Calculated properties

formula  symmetry  system  experimental value  functional  result
Cd3BeTe4  P-43m  F_i defect  -  the study of a defect in DD-RSH-CAM (with r2SCAN+rVV10's lattice and size correction)  defect's donor level by DD-RSH-CAM, below the conduction-band bottom 2.36 eV; defect's acceptor level by DD-RSH-CAM, above the valence-band top 1.35 eV; defect's deepest level by DD-RSH-CAM, from the nearer band edge 1.05 eV
Mg2Ag6Ga  P4_2/mnm  -  -  DFT-LDA  shear modulus 28 GPa; Young's modulus 78 GPa
SrZn2N2  P-3m1  neutral N vacancy, N-rich  -  r2SCAN meta-GGA  formation energy 1.89 eV
HfTi12Sn3O32  C2  -  -  r2SCANh  computed band gap 3.82 eV
Pr3SiS2(103)  Immm  -  -  r2SCAN+rVV10  work function 2.98 eV
Rb2MgSnTe4  I-42m  -  -  r2SCAN+rVV10  formation energy -0.93 eV/atom
Ca7AgPt24O48  Cmmm  -  -  HSE06 hybrid DFT  computed band gap 0.00 eV
LiBeP  P4/nmm  -  -  r2SCAN meta-GGA  formation energy -0.67 eV/atom
Ag2MgGeTe4  I-42m  -  -  G₀W₀@r2SCAN (with r2SCAN's spin-orbit coupling added)  computed least direct gap by G0W0 with spin-orbit coupling 0.67 eV; computed excess of the least direct gap over the band gap by G0W0 with spin-orbit coupling 0.00 eV
La2Pd2O5  P4_2/m  -  volume = 14.05 Å³/atom (diffraction)  r2SCAN meta-GGA  volume 14.1 Å³/atom
olivine-type CaYGaO4  Pnma  -  -  HSE06 hybrid DFT  electronic permittivity 3.25; lowest optical vibration at Γ 84 cm⁻¹; highest vibration at Γ, with the longitudinal shift 744 cm⁻¹
Mo7TeF48  Im-3m  -  -  HSE06+D3  net magnetic moment 0.00 μB/atom